Calculated properties

compound & space group & system & method & remark & result & experiment \\
\hline
HfNiAg & I4mm, tetragonal & - & PBEsol & - & resistivity times mean free path, ρλ (mean over directions) 14.87 10⁻¹⁶ Ω m²; resistivity times mean free path, ρλ (in the basal plane) 13.69 10⁻¹⁶ Ω m²; resistivity times mean free path, ρλ (along c) 17.99 10⁻¹⁶ Ω m²; Poisson's ratio (Hill average) 0.330; longitudinal speed of sound in a polycrystal 4.365 km/s; transverse speed of sound in a polycrystal 2.201 km/s & - \\
Zn$_{2}$SnGeN$_{4}$ & I$\bar{4}$, tetragonal & - & RPA@r2SCAN & - & energy of formation -0.2 eV/atom & - \\
ordered ZnSe$_{0.5}$Te$_{0.5}$ & R3m, rhombohedral & - & evGW0@PBEsol & - & computed band gap 1.6 eV & ZnSe0.5Te0.5 (alloy, F-43m): band gap = 2.3 eV \\
FrPtClF$_{5}$ & Cm, monoclinic & - & r2SCAN-L & - & volume 20 Å³/atom & - \\
InAsS & P2$_{1}$/m, monoclinic & - & PBEsol & - & bulk modulus 62 GPa & - \\
HfZr$_{4}$Cu & P4/mmm, tetragonal & - & PET-MAD-S 1.6 (machine-learned potential) & - & volume 21 Å³/atom & - \\
Ti$_{2}$Cu$_{3}$Ag & P$\bar{6}$m2, hexagonal & - & PET-OMAD-S (machine-learned potential) & - & transverse speed of sound in a polycrystal 2.469 km/s; elastic Debye temperature 344.7 K & - \\
AgLa$_{2}$Y & I$\bar{4}$m2, tetragonal & - & PBEsol & without LO-TO splitting & top optical phonon 121 cm-1 & - \\
CaAgCuSi$_{2}$ & F222, orthorhombic & - & r2SCAN+D3(BJ) & - & volume 17 Å³/atom & - \\
MgHg2Zn2Se5 & I-4m2 & - & r²SCAN & - & mean electron mass 0.09 m_e & - \\
BaZn$_{2}$Ge$_{2}$ & I4/mmm, tetragonal & - & LDA & - & volume 20 Å³/atom & - \\
rutile iridium(IV) oxide & - & - & r²SCAN & - & resistivity from phonons at 300 K (in the basal plane) 7.357 μΩ cm; resistivity from phonons at 300 K (along c) 12.21 μΩ cm; electron-phonon coupling constant λ 0.166; electrons' mean free path at 300 K 15.54 nm & resistivity = 28 μΩ cm (rutile, single crystal, in the basal plane, 300 K, resistivity), resistivity = 49 μΩ cm (rutile, single crystal, along c, 300 K, resistivity) \\
Ag$_{2}$CdSnSeSTe$_{2}$ & Cm, monoclinic & - & PBEsol & - & energy of formation -0.2 eV/atom & - \\
CdMgTe2 & Pmm2 & - & LDA & doubtful: it includes the strain energy of another functional's geometry & energy of formation -0.6 eV/atom & - \\
D019 Ni$_{3}$Sn & - & under uniaxial strain of +1.2% in the [1$\bar{1}$00] direction & PBEsol & - & lowest optical phonon at the zone centre (negative if imaginary) 100.6 cm⁻¹ & - \\
ThSi2-type yttrium disilicide & I4$_{1}$/amd, tetragonal & - & r2SCAN+D3(BJ)-ATM+SOC & - & volume 19 Å³/atom & YSi2 (P6/mmm): volume = 17.71 Å³/atom (diffraction) \\
In$_{2}$AgZn & Pm, monoclinic & - & PBEsol & - & mean distance from the In site to its 13 nearest neighbours 3.216 Å & - \\
Ga2At3 & I41/amd & +1.5% biaxial strain in the (110) plane, other dimensions held & PET-MAD-S 1.6 (machine-learned potential) & - & energy relative to the unstrained cell 2.371 meV/atom; mean in-plane stress, positive in tension 0.654 GPa & - \\
LiY4Zn2Al & R-3m & - & HISS & - & density of states within about 0.2 eV of the Fermi level 0.657 states/eV per atom & - \\
CdZn$_{2}$Se$_{2}$Te & P3m1, trigonal & - & PET-OMat-S (machine-learned potential) & - & shear modulus (Hill average) 20.04 GPa; Young's modulus (Hill average) 52.33 GPa; elastic constant C11 71.23 GPa; elastic constant C12 28.49 GPa; elastic constant C13 28.96 GPa; elastic constant C33 90.60 GPa & - \\
Ta$_{2}$NiIrPt$_{2}$Zn$_{2}$ & C222, orthorhombic & (001) biaxial strain, ε = +1.6% & r²SCAN & - & volume 15 Å³/atom & - \\
Na2SnGeCl6 & R3 & on the lattice of Na2SnGeBr6 & HSE06 & doubtful: a control may not isolate what it is meant to, or may not be quite as described & lowest optical phonon at the zone centre (negative if imaginary) 18.66 cm⁻¹ & - \\
As$_{4}$Te$_{3}$ & R$\bar{3}$m, rhombohedral & - & HSE06 & - & density of states within about 0.2 eV of the Fermi level 0.072 states/eV per atom & - \\
ZrSn$_{3}$Se$_{8}$ & P2/m, monoclinic & - & rev-vdW-DF2 & - & computed band gap 0.0 eV & - \\
CaMg$_{2}$NAs & P4/mmm, tetragonal & - & HSE06 & - & density 3.463 g/cm³; mean distance to the nearest neighbour 2.344 Å; lattice constant a 4.234 Å; lattice constant c 4.751 Å; mean distance from the As site to its 12 nearest neighbours 3.119 Å & - \\
Ti$_{2}$AlN MAX phase & - & +1% (0001) biaxial strain, out-of-plane dimension fixed & PBEsol & without LO-TO splitting & top optical phonon 601 cm-1 & - \\
Ca$_{3}$PbS$_{4}$ & P4/mmm, tetragonal & at 4 GPa & r²SCAN & - & static permittivity 18 & - \\
cadmium monosulfide & P3$_{1}$21, trigonal & - & rMS-RPBEl & - & volume 23 Å³/atom & CdS (F-43m): volume = 24.81 Å³/atom (diffraction) \\
Ta$_{2}$Al$_{3}$Si & Fmmm, orthorhombic & - & HSE06 & - & density of states within about 0.2 eV of the Fermi level 0.200 states/eV per atom; shear modulus (Hill average) 43.59 GPa; Young's modulus (Hill average) 116.1 GPa; Poisson's ratio (Hill average) 0.331; longitudinal speed of sound in a polycrystal 5.160 km/s; transverse speed of sound in a polycrystal 2.591 km/s & - \\
MgSbO$_{2}$F & P2$_{1}$/m, monoclinic & under uniaxial strain of +1% in the [001] direction & r2SCAN+rVV10 & - & lattice constant a 4.667 Å; lattice constant b 3.872 Å; lattice constant c 7.261 Å; density 4.990 g/cm³; mean distance to the nearest neighbour 1.966 Å; shortest distance from Mg to its first shell of neighbours 1.883 Å & - \\
K$_{3}$AgAu$_{2}$Cl$_{6}$ & C2/m, monoclinic & - & r²SCAN & - & mean electronic relative permittivity 2.340; long-wavelength refractive index (mean over directions) 1.530 & - \\
Ru$_{3}$RhSn$_{8}$ & P422, tetragonal & (100) biaxial strain, ε = -1% & HSEsol+SOC & - & volume 19 Å³/atom & - \\